How well do first-principles methods describe C10H14MnN8O2 (P-1)?

Volume. Calculations give 9.76 Å³/atom with r²SCAN+rVV10. Measurements give 10.47 Å³/atom (123 K, diffraction).